Calculated properties

Within DD-RSH-CAM, hexagonal TeAsCl in P63mc, #186 (uniaxial strain ε = -1.2% along [1-100]) is found to have a computed band gap of 1.82 eV.
Within HSE06, tetragonal Cs2LiAuF6 in I4/mmm, #139 (shear strain of +4.5% between the [110] and [001] directions) is found to have a computed band gap of 3.73 eV.
Within HSE06, Sn3HgS4 in Cmmm is found to have a computed band gap of 0.00 eV.
rhombohedral CuGaW2O6 in R3, #146 was studied in rVV10+U, where its computed band gap equals 0.00 eV.
orthorhombic CdHg2ZnTeS3 in Amm2, #38 (shear strain of +6.75% between the [010] and [001] directions) was studied in PBEsol, where its computed band gap equals 0.00 eV.
monoclinic Nb3W2Mo in P2/m, #10 was studied in HISS, where its computed band gap equals 0.00 eV.
monoclinic Ca2ZnH3O3F3 in Cm, #8 was studied in HSE06, where its computed band gap equals 6.13 eV.
tetragonal Li2PbGeS4 in I-42m, #121 (uniaxial strain ε = -2.4% along [001]) was studied in DD-r²SCANH, where its computed band gap equals 3.53 eV. Experimentally, unstrained Li2PbGeS4 (I-42m) has a band gap of 2.41 eV.
tetragonal CdTe in P42/mnm, #136 was studied in PBEsol, where its computed band gap equals 0.79 eV. Experimentally, CdTe (zincblende, F-43m) has a band gap of 1.4 eV.
monoclinic AlInSi2S6 in Cm, #8 (uniaxial strain ε = +1.2% along [100]) was studied in HISS, where its computed band gap equals 2.25 eV.
Within HSE06, orthorhombic CsYZnSe3 in Cmcm, #63 is found to have a computed band gap of 3.12 eV. In the lab, CsYZnSe3 (Cmcm) shows a band gap of 2.41 eV ((010) face, optical).
trigonal Pt3Pd2 in P-3m1, #164 was studied in AM05, where its computed band gap equals 0.00 eV.
Within r²SCAN-L, tetragonal In3SbTe2 in I4/mmm, #139 is found to have a computed band gap of 0.00 eV.
Within HISS, tetragonal V2In in I4/mmm, #139 is found to have a computed band gap of 0.00 eV.
Within HISS, cubic MnGa in P213, #198 is found to have a computed band gap of 0.00 eV.
orthorhombic La2Se3 in Pnma, #62 was studied in LDA, where its computed band gap equals 0.61 eV. As measured, La2Se3 (I-43d) has a band gap of 2.3 eV.
BeZn2O3 in Cmc21 was studied in HSE06, where its computed band gap equals 3.95 eV.
monoclinic Mg2Ge2PSb3 in C2, #5 was studied in PBEsol, where its computed band gap equals 0.52 eV.
Within BEEF-vdW, monoclinic TiSe2Br2 in C2/m, #12 is found to have a computed band gap of 0.87 eV.
trigonal BaSi2 in P-3m1 (+1.5% biaxial strain in the (0001) plane, other dimensions held) was studied in HSEsol, where its computed band gap equals 0.00 eV. When unstrained BaSi2 (orthorhombic, BaSi2 type, Pnma) is measured, the band gap is 1.3 eV (300 K, indirect; one of two listed values).
CsPb2F5 in I4/mmm (+0.8% uniaxial strain along [100]) was studied in HSE06, where its computed band gap equals 4.82 eV.
cubic MgRuCoSi in F-43m, #216 was studied in SCAN, where its computed band gap equals 0.00 eV.
Within HSE06, orthorhombic CsPbBr3 in Cmcm, #63 (ε_biax = +1.2% in the (010) plane) is found to have a computed band gap of 3.49 eV.
Within LDA, orthorhombic ZrTiTa2Mo6 in Amm2, #38 is found to have a computed band gap of 0.00 eV.